Simulation summary

Task: estimate the r2SCAN result for Sc4CuO7 (C2/m).
Answer: volume 11.0 Å³/atom

Experimentally, CO2 (Pa-3) at ambient pressure has a volume of 14.82 Å³/atom (150 K, diffraction).
Q: What does LDA give for CO2 (Pbcn) (under an applied pressure of 4.5 GPa)?
A: The volume is 10.4 Å³/atom.

Experiment gives unstrained FeGe (P213) a volume of 12.89 Å³/atom (diffraction).
Q: What does r2SCAN give for hexagonal FeGe (P6/mmm) (+1.5% uniaxial strain along [0001])?
A: The volume is 14.9 Å³/atom.

Task: estimate the SevenNet-0 (machine-learned potential) result for Y3AgPd2Si2Ge (Amm2) (+2% uniaxial strain along [100]).
Answer: volume 19.7 Å³/atom

Q: What does SevenNet-l3i5 (machine-learned potential) give for vacancy-ordered double perovskite Rb2SeBr6 (Fm-3m) (uniaxial strain ε = -2.4% along [111])?
A: The volume is 35.3 Å³/atom.

Q: What does PET-OMat-S (machine-learned potential) give for Hf3Sn (Pm-3m)?
A: The volume is 21.7 Å³/atom.

Task: estimate the PET-OMAD-S+D3(BJ) (machine-learned potential) result for Al3B4P5As2 (Imm2) (biaxially strained by +0.75% in the (010) plane).
Answer: volume 15.4 Å³/atom

Task: estimate the r2SCAN result for Sr2CuO2ClI (I4mm).
Answer: volume 20.8 Å³/atom

Task: estimate the PET-OMat-S+D3(BJ) (machine-learned potential) result for Mg2SiGeP2As2 (P1) (ordered, space group P1, 50% unlike pairs).
Answer: volume 22.4 Å³/atom

Task: estimate the rev-vdW-DF2 result for Ta2SiSeTe (P3m1).
Answer: volume 21.7 Å³/atom

Task: estimate the rVV10 result for TiSn3SSe7 (P3m1) (under an applied pressure of 1 GPa).
Answer: volume 24.8 Å³/atom

Q: What does r2SCAN give for In3BN2P2 (P3m1)?
A: The volume is 17.1 Å³/atom.

Measurements on KN3 (I4/mcm) find a volume of 16.62 Å³/atom (diffraction).
Task: estimate the PBEsol result for KN3 (R-3m).
Answer: volume 20.2 Å³/atom

Q: What does r2SCAN give for Ba6MoWO12 (R-3) (biaxially strained by -1% in the (10-10) plane)?
A: The volume is 18.3 Å³/atom.

Task: estimate the PBEsol result for LiZrIrSn (F-43m).
Answer: volume 16.5 Å³/atom

Task: estimate the r2SCAN result for Ba3Au2Zn2P4 (P-3m1) (biaxially strained by -3% in the (0001) plane).
Answer: volume 23.5 Å³/atom